First-principles data

cubic MnFeSi₂ (space group Fm-3m, #225) by r2SCAN meta-GGA → formation energy -0.20 eV per atom
orthorhombic CrRuB₄ (space group Pmma, #51) by SCAN → formation energy -0.29 eV per atom
monoclinic ordered ScTa₀.₁Nb₀.₉O₄ (space group C2, #5) by r2SCAN meta-GGA → formation energy -3.34 eV per atom
Ag3Hg2In (space group P2/c) by r2SCAN meta-GGA → formation energy 0.02 eV per atom
ilmenite CdSnO3 (space group R-3) by HSE06+D3 → formation energy -1.54 eV per atom
orthorhombic Pb₄Lu₂O₇ (space group Iba2, #45) by r2SCAN meta-GGA → formation energy -2.21 eV per atom
hexagonal CaGa₂ (space group P6/mmm, #191) by GGA-PBEsol → formation energy -0.51 eV per atom; vs observed: CaGa2 (P63/mmc): formation enthalpy = -116 kJ/mol (give or take 0.05, at 298 K, by liquid-gallium solution calorimetry)
monoclinic AgO (space group P2/c, #13) by r2SCAN meta-GGA → formation energy -0.10 eV per atom; vs observed: AgO (P21/c): formation enthalpy = -12 kJ/mol (at 298 K)
cubic Zr₂GeN₄ (space group Fd-3m, #227) by r2SCAN meta-GGA → formation energy -1.08 eV per atom
orthorhombic V₂O₅ (space group Pnma, #62) by r2SCAN+rVV10 → formation energy -2.50 eV per atom; vs observed: V2O5 (Pmmn): formation enthalpy = -2.296 eV/atom (298.15 K)
orthorhombic RbAu₃Ga₄S₈ (space group Pbam, #55) by r2SCANh → formation energy -0.70 eV per atom
trigonal AlGe₂Te (space group P-3m1, #164) by r2SCAN+rVV10 → formation energy -0.25 eV per atom
hexagonal Zr₁₀Al₉C₁₆ (space group P6₃mc, #186) by r2SCAN meta-GGA → formation energy -0.67 eV per atom
La4NiOs6Pt (space group R-3m) by r2SCAN meta-GGA → formation energy -0.27 eV per atom
monoclinic ordered K₀.₅Na₀.₅CaWReO₈ (space group P2, #3) by r2SCAN meta-GGA → formation energy -2.43 eV per atom
RuZn5 (space group Immm) by GGA-PBEsol → formation energy -0.11 eV per atom
Bi4WO8Te (space group Ima2) by r2SCAN meta-GGA → formation energy -1.52 eV per atom
tetragonal CsGa₅Te₈ (space group I-4m2, #119) by r2SCAN+rVV10 → formation energy -0.52 eV per atom
rhombohedral CrMn₄Cu₂Al₅Si₆ (space group R-3m, #166) by r2SCAN meta-GGA → formation energy -0.14 eV per atom
tetragonal Mg₂Ti₉Co₂I₅ (space group P-4m2, #115) by r2SCAN meta-GGA → formation energy -0.52 eV per atom
hexagonal Li₂ScTiB₆ (space group P-6m2, #187) by r2SCAN meta-GGA → formation energy -0.68 eV per atom
orthorhombic ZrSn₂Se₄ (space group Pbam, #55) by r2SCAN+rVV10 → formation energy -0.91 eV per atom
monoclinic ordered Mg₀.₅Zn₀.₅SiN₂ (space group P2₁, #4) by r2SCAN meta-GGA → formation energy -1.17 eV per atom
tetragonal Cd₃In₂Si₂P₄S₄ (space group P-4, #81) by r2SCAN meta-GGA → formation energy -0.53 eV per atom
Zr2Tc2C3 (space group C2/m) by GGA-PBEsol → formation energy -0.57 eV per atom
monoclinic Li₂NiFeO₄ (space group P2/m, #10) by r2SCAN+U → formation energy -1.69 eV per atom
rhombohedral NbMo₂C₂ (space group R-3m, #166) by r2SCAN meta-GGA → formation energy -0.28 eV per atom
orthorhombic ordered In₀.₅GaAl₀.₅BiSb (space group Pmm2, #25) by r2SCAN meta-GGA → formation energy -0.13 eV per atom
triclinic RuMo₂Te₄ (space group P-1, #2) by r2SCAN+rVV10 → formation energy -0.35 eV per atom
tetragonal CsNa₂As₄ (space group P4/mmm, #123) by r2SCAN meta-GGA → formation energy -0.25 eV per atom
orthorhombic Sc₃BC₃ (space group Cmcm, #63) by r2SCAN meta-GGA → formation energy -0.68 eV per atom
MgNiMnF6 (space group P42nm) by r2SCAN+U → formation energy -3.03 eV per atom